First-principles data

YSbS3 (P21/m), (010) surface, 12.2 Å film by HSE → average nearest-neighbour interatomic distance 2.549 Å, separation of the film's two opposite outermost atomic planes 11.12 Å, shortest interatomic distance 2.396 Å
hexagonal-diamond Ge (P63/mmc), Pt substituting for Ge, 1 in 36 by DFT-LDA (remark: doubtful: it includes the strain energy of another functional's geometry) → substitution energy E_sub 0.3 eV
(100)-oriented TbNi2P2 surface (I4/mmm), 7.7 Å thick by GGA-PBEsol (remark: doubtful) → density of states within about 0.2 eV of the Fermi energy 1.801 states/eV per atom
CuC2NH2Br (P-1), sheet, 2 layers by HSE06+D3 → cleavage energy 0.3 J/m2
(11-20)-oriented SrIrCuZn surface (R3m), 4.3 Å thick by r2SCAN+SOC → density of states within about 0.2 eV of the Fermi energy 0.532 states/eV per atom
InGa3As2Sb2 (Pmm2), neutral gallium vacancy defect (site 1 of 2), 32-atom simulation cell by GGA-PBEsol → density of states within about 0.4 eV of the Fermi energy 0.286 states/eV per atom
Hf2ZrS3Se3 (P31m), neutral copper interstitial, 27-atom simulation cell by rVV10 (remark: doubtful) → total magnetization of the cell 0.241 μB, largest single-site spin moment (m_max) 0.023 μB
ZrTiSn2S8 (P2/m), sulfur-site chlorine (next to 2 Sn and 1 Ti), substitution level 1/16 by rVV10 → density of states within about 0.4 eV of the Fermi energy 0.179 states/eV per atom
HfZrCN (P3m1), neutral N vacancy (next to 6 Zr), 32-atom cell by GGA-PBEsol → density of states within about 0.4 eV of the Fermi energy 0.264 states/eV per atom
(010)-oriented Sr2PbO4-type manganese orthogermanate surface, 4.6 Å thick by HSE (remark: not the ground state) → calculated VBM–CBM gap 1.6 eV
TiNbSi4 (C2/m), (001) surface, 14.3 Å film by DFT-LDA → calculated VBM–CBM gap 0.0 eV
NdTiGe (P4/nmm) by r²SCAN → density of states within about 0.2 eV of the Fermi energy 1.026 states/eV per atom, electron spin polarization in an energy window around E_F 20.63 %, largest single-site spin moment (m_max) 3.428 μB; vs expt.: ordered moment = 2.6 μB (for Nd, 2 K, neutron powder diffraction)
LaNiCu11 (P-1), neutral copper vacancy defect (next to 8 Cu and 2 Ni), 26-atom simulation cell by DFT-LDA → density of states within about 0.4 eV of the Fermi energy 0.396 states/eV per atom
Sr3Zr2PbO9 (P-3m1) by r²SCAN → E_form -3.0 eV/atom
BaAg2SnS3Se (P1), silver-site copper (site 2 of 2), substitution level 1/8 by r²SCAN → substitution energy E_sub 0.0 eV
purple plague (AuAl2), aluminum-site cadmium, substitution level 1/16 by rSCAN (remark: doubtful: it includes the strain energy of another functional's geometry) → substitution energy E_sub 0.9 eV